When LaLuS2Se (space group Cmc2_1) is calculated with r²SCAN+rVV10, the volume is 24.3 Å³/atom. When CsHS2V2 (space group Cmcm) is calculated with r²SCAN+rVV10, the volume is 26.1 Å³/atom. When WCoB (space group P-62m) is calculated with r2SCAN, the volume is 10.2 Å³/atom. When WCoB (Pnma) is measured, the volume is 10.20 Å³/atom (diffraction). We ran HSE06 on C2LaO6Y (space group Fmm2) and found that its volume is 13.8 Å³/atom. We ran r²SCAN+U on CoCsO2 (space group Cc) and found that its volume is 18.0 Å³/atom. We ran r2SCAN on Ta2N (space group P-31m) and found that its volume is 13.3 Å³/atom. When Cs3NiO6 (space group P-1) is calculated with r²SCAN+U, the volume is 22.6 Å³/atom. When corundum-type V2O3 (space group R-3c) is calculated with PBE, the volume is 9.8 Å³/atom. Measurements on V2O3 (R-3c) find a volume of 9.88 Å³/atom (diffraction). When As4Ga2Sr3 (space group C2/c) is calculated with r²SCAN+rVV10, the volume is 26.7 Å³/atom. When IrMnRh (space group Imm2) is calculated with r2SCAN, the volume is 13.8 Å³/atom. When Al4LuNi (space group Cmcm) is calculated with PBE, the volume is 16.9 Å³/atom. We ran r2SCAN on La2Ni2O5 (space group I4/mmm) and found that its volume is 12.2 Å³/atom. We ran r²SCAN+rVV10 on Bi2MnO3F3 (space group Cc) and found that its volume is 13.2 Å³/atom. When Cr2O2F3 (space group C2/c) is calculated with r²SCAN+U, the volume is 10.3 Å³/atom. We ran r²SCAN+rVV10 on BeBr4Li2 (space group P-3m1) and found that its volume is 22.5 Å³/atom. We ran r2SCAN on BaRu2O6 (space group P-31m) and found that its volume is 15.1 Å³/atom.